Calculated properties

| Crystal | Space group | Case | measured | Method | Remark | Result |
|---|---|---|---|---|---|---|
| BeMgSi$_{2}$As$_{4}$ | I-4 | Sn-for-Si substitution (site 2 of 2), 1 in every 16 substituted | - | hybrid DFT (HSE06) | - | calculated maximum bandgap in the neighbourhood of the Fermi energy 1.770 eV; calculated energy of the lowest unoccupied state relative to the highest occupied state 1.770 eV |
| strontium lanthanum copper telluride (SrLaCuTe$_{3}$) | P-1 | neutral antisite Cu on the La sublattice, 36-atom simulation cell | - | DFT (r2SCAN) | doubtful: the moment doesn't fit the electron count, so bands are partly filled on this k-mesh | calculated maximum bandgap in the neighbourhood of the Fermi energy 0.757 eV; calculated energy of the lowest unoccupied state relative to the highest occupied state 0.000 eV |
| YSr$_{2}$AsO$_{6}$ | R-3 | Si-for-As substitution, 1 in every 4 substituted | - | AK13 | - | calculated maximum bandgap in the neighbourhood of the Fermi energy 4.183 eV; calculated energy of the lowest unoccupied state relative to the highest occupied state 0.000 eV |
| Pb2SSe | Pmmm | Sb substituting for Se (site 2 of 2), 1 in 6 | undoped PbS0.5Se0.5 (alloy, Fm-3m): band gap 0.33 eV (300 K) | TASK | - | calculated maximum bandgap in the neighbourhood of the Fermi energy 0.887 eV; calculated energy of the lowest unoccupied state relative to the highest occupied state 0.000 eV |
| VCu$_{3}$Se$_{2}$Te$_{2}$ | Cmm2 | - | - | hybrid DFT (HSE06) | - | calculated maximum bandgap in the neighbourhood of the Fermi energy 1.253 eV; calculated energy of the lowest unoccupied state relative to the highest occupied state 1.253 eV |
| MgTl2SnS4 | I-42m | Ge substituting for Sn, 1 in 4 | - | DD-r2SCANH | - | calculated maximum bandgap in the neighbourhood of the Fermi energy 1.935 eV; calculated energy of the lowest unoccupied state relative to the highest occupied state 1.935 eV |
| ordered Mg$_{0.75}$Cd$_{0.25}$O | Pmn2$_{1}$ | - | - | B1WC | - | calculated maximum bandgap in the neighbourhood of the Fermi energy 3.528 eV; calculated energy of the lowest unoccupied state relative to the highest occupied state 3.528 eV |
| magnesium cadmium zinc telluride (Mg$_{2}$Cd$_{2}$ZnTe$_{5}$) | I-4m2 | - | - | DFT-PBEsol | - | calculated maximum bandgap in the neighbourhood of the Fermi energy 1.263 eV; calculated energy of the lowest unoccupied state relative to the highest occupied state 1.263 eV |
| barium calcium tantalate | P-3m1 | W-for-Ta substitution, 1 in every 6 substituted | - | hybrid DFT (HSE06) | - | calculated maximum bandgap in the neighbourhood of the Fermi energy 3.136 eV; calculated energy of the lowest unoccupied state relative to the highest occupied state 1.381 eV; net μ$_{spin}$ per cell 1 Bohr magnetons; largest on-site spin moment 0.449 Bohr magnetons |
| kesterite CZGeS | - | - | band gap 2.07 eV (300 K, optical transmission) | MS0 | - | calculated maximum bandgap in the neighbourhood of the Fermi energy 1.008 eV; calculated energy of the lowest unoccupied state relative to the highest occupied state 1.008 eV |
| yttrium silver selenide (YAgSe$_{2}$) | P2$_{1}$2$_{1}$2$_{1}$ | - | - | hybrid DFT (HSE06) | - | calculated maximum bandgap in the neighbourhood of the Fermi energy 2.098 eV; calculated energy of the lowest unoccupied state relative to the highest occupied state 2.098 eV |
| magnesium mercury zinc telluride (Mg$_{3}$Hg$_{2}$ZnTe$_{6}$) | P3m1 | - | - | r2SCAN50 | - | calculated maximum bandgap in the neighbourhood of the Fermi energy 3.236 eV; calculated energy of the lowest unoccupied state relative to the highest occupied state 3.236 eV |
| cesium tantalum iodide (CsTaI$_{6}$) | C2/c | neutral I vacancy defect (site 1 of 3), 32-atom simulation cell | - | DD-RSH-CAM | doubtful | calculated maximum bandgap in the neighbourhood of the Fermi energy 1.032 eV |
| Na2CoSnO4 | P2/m | - | - | HSE03 | - | calculated maximum bandgap in the neighbourhood of the Fermi energy 2.612 eV; calculated energy of the lowest unoccupied state relative to the highest occupied state 2.612 eV; largest on-site spin moment 2.693 Bohr magnetons |
| barium yttrium copper selenide (BaYCuSe$_{3}$) | Cmcm | - | - | hybrid DFT (HSE06) | - | calculated maximum bandgap in the neighbourhood of the Fermi energy 1.836 eV; calculated energy of the lowest unoccupied state relative to the highest occupied state 1.836 eV |
| Na6P2SbSe7 | Cm | close pair | - | SOGGA11 | - | calculated maximum bandgap in the neighbourhood of the Fermi energy 0.358 eV; calculated energy of the lowest unoccupied state relative to the highest occupied state 0.358 eV |
| Sn$_{2}$Pb$_{8}$Se$_{5}$Te$_{5}$ | P1 | S-for-Se substitution (site 3 of 5), 1 in every 10 substituted | - | DFT-PBEsol | - | calculated maximum bandgap in the neighbourhood of the Fermi energy 0.229 eV; calculated energy of the lowest unoccupied state relative to the highest occupied state 0.229 eV |
| rutile TiO2 | P42/mnm | Co substituting for Ti, 1 in 16 | undoped TiO2 (rutile, P42/mnm): band gap 3.0 eV | hybrid DFT (HSE06) | doubtful | calculated maximum bandgap in the neighbourhood of the Fermi energy 1.079 eV |
| AgNiSO4F | P-1 | - | - | hybrid DFT (HSE06) | doubtful | calculated maximum bandgap in the neighbourhood of the Fermi energy 4.795 eV; calculated energy of the lowest unoccupied state relative to the highest occupied state 4.795 eV; largest on-site spin moment 1.780 Bohr magnetons |
| PdGeSe3 | C2/m | Si substituting for Ge, 1 in 6 | - | rVV10 | - | calculated maximum bandgap in the neighbourhood of the Fermi energy 0.576 eV; calculated energy of the lowest unoccupied state relative to the highest occupied state 0.576 eV |
| Tl2PtCl5Br | I4mm | neutral Br vacancy, 36-atom cell | - | DFT (r2SCAN) | - | calculated maximum bandgap in the neighbourhood of the Fermi energy 1.167 eV; calculated energy of the lowest unoccupied state relative to the highest occupied state 1.167 eV |
| Ga$_{7}$BAs$_{4}$Sb$_{4}$ | P1 | neutral antisite As on the Sb sublattice (site 2 of 4), 32-atom simulation cell | - | hybrid DFT (HSE06) | - | calculated maximum bandgap in the neighbourhood of the Fermi energy 0.552 eV; calculated energy of the lowest unoccupied state relative to the highest occupied state 0.552 eV |
| Al$_{3}$In$_{4}$P$_{3}$As$_{4}$ | P1 | - | - | hybrid DFT (HSE06) | - | calculated maximum bandgap in the neighbourhood of the Fermi energy 1.252 eV; calculated energy of the lowest unoccupied state relative to the highest occupied state 1.252 eV |
| Cd3ZnS2Se2 | Cmm2 | - | - | DFT-PBEsol | - | calculated maximum bandgap in the neighbourhood of the Fermi energy 0.823 eV; calculated energy of the lowest unoccupied state relative to the highest occupied state 0.823 eV |